DFT results

cubic BAs in F-43m, at 4 GPa
functional: GGA-PBEsol
computed direct band gap: 3.297 eV
observed: BAs (F-43m) at ambient pressure: smallest direct gap 4.12 eV (298 K, ellipsometry)

rock-salt LiBr in Fm-3m, at 15 GPa
functional: HSE06 hybrid DFT
computed direct band gap: 7.384 eV
observed: LiBr (Fm-3m) at ambient pressure: band gap 7.9 eV

wurtzite MgSe in P63mc, at 4.5 GPa
functional: HSE06@PBE
computed direct band gap: 3.913 eV
observed: MgSe (zinc blende, F-43m) at ambient pressure: band gap 4.05 eV (300 K)

rhombohedral GaF3
functional: DFT-LDA
computed direct band gap: 5.056 eV
observed: band gap 9.8 eV

TiSiC2 in P-4m2, -2% biaxial strain parallel to (110)
functional: HSE06 hybrid DFT
computed direct band gap: 0.992 eV

beta-Li3Sb, at 4.5 GPa
functional: GW (G0W0@PBE)
computed direct band gap: 3.692 eV
observed: Li3Sb (Fm-3m): smallest direct gap 3.1 eV (film, optical)

InI in Cmcm
functional: GGA-PBE
computed direct band gap: 1.376 eV

InAlN2 in P3m1, -3.6% equibiaxial strain in (10-10), other strain components zero
functional: GGA-PBEsol
computed direct band gap: 1.170 eV
observed: Al0.5In0.5N (alloy, wurtzite, P63mc): optical gap 2.56 eV (film, sputtered on sapphire, degenerate n-type 10^20-10^21 cm-3, Burstein-Moss shifted)

rock-salt SrS
functional: GW (G0W0@PBE)
computed direct band gap: 4.409 eV
observed: smallest direct gap 4.83 eV (NaCl structure, 2 K, at X)

zinc-blende ZnSe in F-43m, -1% biaxial strain parallel to (111)
functional: GW (G0W0@PBE)
computed direct band gap: 2.412 eV
observed: unstrained ZnSe (zincblende, F-43m): band gap 2.82 eV (0 K)

AlBP2 in R3m
functional: HSE06@PBE
computed direct band gap: 2.373 eV

wurtzite AlN in P6_3mc, +1.5% biaxial strain parallel to (0001)
functional: GW (G0W0@PBE)
computed direct band gap: 5.470 eV
observed: unstrained AlN (wurtzite, P63mc): band gap 6.2 eV (298 K)

ScAlGaN3 in P3m1
functional: DFT-LDA
computed direct band gap: 1.930 eV

wurtzite HgS
functional: HSE06 hybrid DFT
computed direct band gap: 0.498 eV
observed: HgS (P3121): band gap 2.0 eV (red form)

rhombohedral perovskite KNbO3, at 2 GPa
functional: WC
computed direct band gap: 2.882 eV

BaS3 in P-42_1m, -3% equibiaxial strain in (110), other strain components zero
functional: WC
computed direct band gap: 1.203 eV
observed: BaS3 (P-421m): optical gap 2.6 eV (give or take 0.1, at room temperature, from a Tauc plot of transmittance, on a polycrystalline film)

AlBN2 in R3m, +3% biaxial strain parallel to (0001)
functional: GW (G0W0@PBEsol)
computed direct band gap: 5.395 eV

zinc-blende InP, at 4 GPa
functional: PBEsol+D3(BJ)
computed direct band gap: 1.060 eV
observed: InP (sphalerite, F-43m) at ambient pressure: band gap 1.35 eV (at Γ)

YGaN2 in P3m1, constrained to the InGaN2 lattice
functional: GGA-PBEsol
computed direct band gap: 1.905 eV

hexagonal La2O3 in P-3m1
functional: HSE06@PBE
computed direct band gap: 5.815 eV
observed: La2O3 (C-form, Ia-3): optical gap 5.6 eV (film, onset of strong absorption, UV absorption edge)

CaF2 in Fm-3m, at 20 GPa
functional: PBE0@PBE
computed direct band gap: 11.63 eV
observed: CaF2 (fluorite, Fm-3m) at ambient pressure: smallest direct gap 11.7 eV (single crystal, Γ15-Γ1 interband transition, above exciton peak, reflection spectra)

α-CsCl
functional: GGA-PBEsol
computed direct band gap: 5.217 eV
observed: band gap 8.3 eV

chalcopyrite CdGeP2 in I-42d
functional: GGA-PBE
computed direct band gap: 0.896 eV
observed: band gap 1.72 eV (chalcopyrite, 298 K, direct)

KYS2 in R-3m
functional: GW (G0W0@PBE)
computed direct band gap: 4.506 eV